DFT results

EV93 gives zirconium disulfide(100) surface in No. 11 (19.2 Å thick film) a computed lowest direct band-gap energy E_dir of 1.433 eV.
TASK gives thallium bromide in No. 194 a computed lowest direct band-gap energy E_dir of 4.140 eV. In experiments on TlBr (Pm-3m), the smallest direct gap is 3.05 eV (optical).
DFT (PBEsol) gives Ba2TiS3Se(010) surface in No. 71 (7.3 Å thick film) (remark: doubtful: the gap is so narrow that the bands may be crossed or inverted) a computed lowest direct band-gap energy E_dir of 0.221 eV.
HSE06 hybrid DFT gives KLuO2 in No. 166 a computed lowest direct band-gap energy E_dir of 5.376 eV.
r2SCAN meta-GGA predicts that K2PdS2(010) surface in No. 36 (17.2 Å thick film) has a computed lowest direct band-gap energy E_dir of 0.833 eV.
r²SCAN+SOC gives the (11-20) surface of PbCd2STe2 in P3m1 (11.7 Å film) a computed lowest direct band-gap energy E_dir of 1.724 eV.
HISS predicts that a film, in (110) orientation, of SrCaMgP2 (film thickness ~8 Å, plane indexed on the ordered lattice, Hg replacing the outermost Ca atoms) has a computed lowest direct band-gap energy E_dir of 1.730 eV.
HISS gives CsBi2F7(100) surface in No. 65 (7.3 Å thick film) a computed lowest direct band-gap energy E_dir of 5.628 eV.
SG4 gives AgAlO2 in P63/mmc a computed lowest direct band-gap energy E_dir of 2.546 eV.
HSEsol gives Li2Ba2ThS5 in No. 12 a computed lowest direct band-gap energy E_dir of 2.928 eV.
DFT-LDA predicts that PbCdBr2I2 in No. 12 has a computed lowest direct band-gap energy E_dir of 2.588 eV.
HISS+SOC predicts that SrAuP(100) surface in No. 109 (4.3 Å thick film) has a computed lowest direct band-gap energy E_dir of 0.733 eV.
sX-LDA gives ordered Ga0.75Al0.25P0.75Sb0.25(11-20) surface in No. 160 (6.0 Å thick film) a computed lowest direct band-gap energy E_dir of 0.530 eV.
HSE12 gives the (110) surface of SrHN in I4mm (10.6 Å film) a computed lowest direct band-gap energy E_dir of 2.177 eV.
HSE06 hybrid DFT gives MgSn5Te6(010) surface in No. 12 (19.8 Å thick film) a computed lowest direct band-gap energy E_dir of 0.688 eV.
HISS gives BeCN2(100) surface in No. 119 (5.9 Å thick film) a computed lowest direct band-gap energy E_dir of 6.138 eV.
HSE06 hybrid DFT predicts that NaLuPo2(11-20) surface in No. 166 (8.8 Å thick film) has a computed lowest direct band-gap energy E_dir of 1.945 eV.
HSE06 hybrid DFT predicts that the (010) surface of MgF2 in Pbcn (8.3 Å film) has a computed lowest direct band-gap energy E_dir of 8.603 eV. Measurements on bulk MgF2 (P42/mnm) find a band gap of 12.4 eV (reflectance).
r²SCAN+rVV10 predicts that SrPb2O2Cl2 in No. 12 has a computed lowest direct band-gap energy E_dir of 2.862 eV.
DFT-LDA gives InPbClI2 in No. 63 a computed lowest direct band-gap energy E_dir of 2.031 eV.
HSE06 hybrid DFT predicts that the (100) surface of BaNb2O6 in Pbam (12.1 Å film) has a computed lowest direct band-gap energy E_dir of 4.522 eV. As measured, bulk BaNb2O6 (C2221) has a band gap of 3.84 eV (powder, diffuse reflectance).
r²SCAN+D3(BJ) gives the (110) surface of Li2CaBr4 in C2/m (12.1 Å film) a computed lowest direct band-gap energy E_dir of 5.209 eV.
HISS predicts that BaLaNO(11-20) surface in No. 160 (7.5 Å thick film) has a computed lowest direct band-gap energy E_dir of 1.943 eV.
DFT-LDA predicts that Cs2PbBrI3 in No. 71 has a computed lowest direct band-gap energy E_dir of 1.774 eV.